V4P2O in P-6m2, No. 187 (at p = 10 GPa) was studied in LDA, where its density of states within about 0.2 eV of the Fermi level equals 1.094 states/eV per atom. Within r²SCAN, tetragonal ZrOS in P4/nmm (-2% uniaxial strain along [110]) is found to have a calculated smallest direct gap of 1.128 eV. Al2PAs in P3m1, No. 156 (biaxial ε∥ = +3%, (0001) plane) was studied in GFN1-xTB (tight binding) (remark: without LO-TO splitting), where its highest zone-center phonon equals 376 cm⁻¹. Within HSE06@PBE, wurtzite BeO in P63mc is found to have a calculated band gap of 9.29 eV. In experiments on BeO (P63mc), the band gap is 10.6 eV (wurtzite). BaSr2Hf3O9 in P4/mmm was studied in LDA, where its hole mass (harmonic mean over directions) equals 1.261 m_e. In2CdSiO6 in P4/mmm, No. 123 (at p = 16 GPa) was studied in PBE, where its volume equals 11.1 Å³ per atom. SnGeSi2O8 in Pm, No. 6 (biaxial ε∥ = +1%, (010) plane) was studied in SevenNet-0 (machine-learned potential), where its energy relative to the unstrained cell equals 2.268 meV/atom and its mean in-plane stress, positive in tension equals 3.742 GPa. rock-salt TiC was studied in RPBE, where its volume equals 10.4 Å³ per atom. As measured, it has a volume of 10.13 Å³/atom (diffraction). O'3-NiNaO2 in C2/m, No. 12 was studied in SCAN, where its magnetic moment equals 0.25 μB per atom. ZrHf2S4Se2 in P3m1 was studied in PBE+D3(BJ), where its volume equals 22.5 Å³ per atom. Within MACE-MPA-0 (machine-learned potential), Ga4P2AsSb in Cm, No. 8 is found to have a shear modulus (Hill average) of 32.43 GPa and a Young's modulus (Hill average) of 83.04 GPa. A 2D form of Sb2OS2 (uniaxial strain εyy = +4.8%, y in-plane and ⊥ shortest lattice vector) was studied in LAK, where its electron affinity equals 3.12 eV. Within PBE+SOC, a 2D form of PtS2 (using the PtSe2 cell parameters) is found to have a calculated smallest direct gap of 1.456 eV. SrPSe3 in P21/c, No. 14 (biaxial ε∥ = +1.5%, (001) plane) was studied in PBE, where its calculated smallest direct gap equals 2.088 eV. Al3Co in Pm-3m, No. 221 (uniaxially strained by +3% along [111]) was studied in CHGNet 0.3.0 (machine-learned potential) (remark: without LO-TO splitting), where its highest zone-center phonon equals 359 cm⁻¹. AuPdLi2 in Fm-3m, No. 225 was studied in LDA, where its density equals 10.36 g/cm³, its mean distance to the nearest neighbour equals 2.547 Å, its lattice constant a equals 5.881 Å and its mean distance from the Au site to its 8 nearest neighbours equals 2.547 Å.